Calculations on a 2D sheet of GeBiSbTe₄ (space group R3m, no. 160) (2-layer) with r2SCAN+rVV10 (remark: doubtful) yield a conduction band minimum below the vacuum level of 5.2 eV.

With r2SCAN meta-GGA, we obtain for Pd₃In₂PCl (space group R3m, no. 160) an average DOS within approximately ±0.4 eV of the Fermi level of 0.367 states/eV per atom.

Calculations on a neutral Ge vacancy (site 1 of 4) in Ge2SiN4 (space group Pm) (42-atom cell, from the pure elements) with DFT (PBEsol) (remark: doubtful: it includes the strain energy of another functional's geometry) yield a defect formation enthalpy ΔHf of 9.4 eV.

With DFT (PBEsol), we obtain for the (100) MgGeO₃ surface (space group C2/m, no. 12) (t_film = 12.4 Å) a theoretical Eg of 2.9 eV. Experiment gives bulk MgGeO3 (Pbca) an optical gap of 5.68 eV (polycrystal, 295 K, diffuse reflectance).

Calculations on SbGaSe₂Te (space group C2/m, no. 12) with r2SCAN+D3(BJ) yield a cell volume per atom of 26 Å³/atom.

With RPBE, we obtain for a Fe atom occupying an Al lattice site in PtCuAl₄ (space group I422, no. 97) (1 in every 16 substituted) (remark: doubtful: it includes the strain energy of another functional's geometry) a substitutional energy of 0.9 eV.

Calculations on a Ga atom occupying a Si lattice site in Mg₂HfSiAs₄ (space group I4̄, no. 82) (1 in every 4 substituted) with DFT (PBEsol) (remark: doubtful) yield a total magnetic moment per cell of 0.393 μ_B and a largest on-site spin moment of 0.030 μ_B.

Calculations on a P atom occupying a Se lattice site in TaMoSe₂Te₂ (space group P6̄m2, no. 187) (25% P doping) with r2SCAN meta-GGA (remark: doubtful: the cells may differ in a second way, such as a distortion that only some of them made, so their differences needn't come from the stated change) yield an average DOS within approximately ±0.4 eV of the Fermi level of 0.477 states/eV per atom.

Calculations on Hf₂Ti₂C₃N (space group R3̄m, no. 166) with PET-OMat-S (machine-learned potential) yield an E_f of -1.1 eV atom⁻¹.

With DFT (PBE), we obtain for the (100) surface of CoNiSi (space group Pmn21) (7.4 Å film) a surface energy of 2.3 J m-2.

With PET-OMat-S (machine-learned potential), we obtain for the (11-20) surface of In2Al3As4Sb (space group R3m) (6.4 Å film) a surface energy of 0.5 J m-2.

With DFT (PBEsol), we obtain for cubic double perovskite Sr₂ScTaO₆ a Poisson's ratio νH in the Hill approximation of 0.251, an aggregate compressional wave velocity VP of 6.909 km s⁻¹, a polycrystalline transverse sound velocity of 3.983 km s⁻¹ and a θD^el of 557.4 K.

With DFT (PBEsol), we obtain for a Fe atom occupying a Si lattice site (6-fold site) in gamma-Si₃N₄ (4.17% Fe doping) a length of lattice vector a of 7.774 Å, a mean distance between the dopant and its 6 nearest neighbours of 1.936 Å and a relative change in mean atomic volume of 0.326 %.

Calculations on YLuAl₂O₆ (space group R3, no. 146) with DFT (PBEsol) yield a cell volume per atom of 11 Å³/atom.

Calculations on the (101) CuO surface (space group P4₂/mmc, no. 131) (t_film = 5.0 Å) with DFT (PBE) yield an average DOS within approximately ±0.2 eV of the Fermi level of 0.714 states/eV per atom.

With r2SCAN meta-GGA, we obtain for the (001) AlCu surface (space group C2/m, no. 12) (t_film = 21.6 Å) a WF of 4.5 eV.

Calculations on a neutral Li interstitial in Cd5ZnS3Se3 (space group P3m1) (48-atom cell) with r2SCAN meta-GGA yield a maximum host-atom displacement of 0.139 Å.

Calculations on Pd₆TeSe₅ (space group R32, no. 155) with r2SCAN meta-GGA (remark: doubtful: it includes the strain energy of another functional's geometry) yield an E_f of -0.3 eV atom⁻¹.

Calculations on the (112̄0) GaAlN₂ surface (space group P3m1, no. 156) (t_film = 7.9 Å) with DFT-LDA (remark: doubtful: it includes the strain energy of another functional's geometry) yield a surface energy of 2.4 J m-2.

Calculations on a sheet of InGaSe2 (space group R3m) (2 layers) with PBEsol+D3(BJ) yield an energy of cleavage of 0.5 J m-2.

Calculations on a neutral Mg interstitial in Mg2SSe (space group R-3m) (28-atom cell) with PW91 (remark: doubtful) yield a theoretical gap between the highest occupied and lowest unoccupied levels of 0.134 eV.

With PW91, we obtain for neutral interstitial O in Si₄Ge₃C (space group P4̄3m, no. 215) (32-site supercell) an average DOS within approximately ±0.4 eV of the Fermi level of 0.055 states/eV per atom.

With DFT-LDA, we obtain for a Bi atom occupying a Hf lattice site (site 1 of 2) in Hf₃SnO₈ (space group Immm, no. 71) (1 in every 6 substituted) (remark: doubtful: it includes the strain energy of another functional's geometry) a substitutional energy of 8.3 eV.

Calculations on HfO₂ (space group Pca2₁, no. 29) with PW91 yield a theoretical Eg of 4.2 eV. As measured, HfO2 (phase not stated) has a band gap of 5.8 eV (approximate).

Calculations on the neutral Ti self-interstitial in HfTiSSe₃ (space group P3m1, no. 156) (24-site supercell) with r2SCAN meta-GGA (remark: doubtful) yield an average DOS within approximately ±0.4 eV of the Fermi level of 0.411 states/eV per atom.

With DFT (PBE), we obtain for the (10-10) surface of Re2N (space group P63/mmc) (9.9 Å film) an average nearest-neighbor distance ⟨dNN⟩ of 2.142 Å, a geometric slab thickness excluding atomic radii of 8.073 Å and a separation of the closest pair of atoms of 2.110 Å.

Calculations on a neutral Si vacancy (site 1 of 7) in Sn2Si7C (space group P1) (30-atom cell) with DFT (PBEsol) (remark: doubtful: the result may have an error that comes from the set-up or the analysis) yield an average outward relaxation of the first-neighbor shell around the defect of 0.055 Å.

Calculations on a Fe atom occupying a Mo lattice site (next to 6 Te) in Mo₂SSeTe₂ (space group P3m1, no. 156) (1 in every 8 substituted) with rev-vdW-DF2 yield a substitutional energy of 1.4 eV.

Calculations on the (010) surface of marcasite-type FeSe2 (space group Pnnm) (8.7 Å film) with r2SCAN meta-GGA (remark: doubtful) yield an average nearest-neighbor distance ⟨dNN⟩ of 2.318 Å, a geometric slab thickness excluding atomic radii of 7.305 Å and a separation of the closest pair of atoms of 2.256 Å.

Calculations on the (010) YSc₂AlN₄ surface (space group Cm, no. 8) (t_film = 7.9 Å) with DFT (PBEsol) yield an E_vac − E_VBM of 3.3 eV.

Calculations on the (10-10) surface of MnNbAs2 (space group P-3m1) (6.2 Å film) with DFT (PBEsol) yield a magnetization M of 0.9 μB per atom.

With RPBE, we obtain for the (112̄0) Pb₂SnSe₃ surface (space group P3̄m1, no. 164) (t_film = 4.3 Å) an E_vac − E_VBM of 4.5 eV.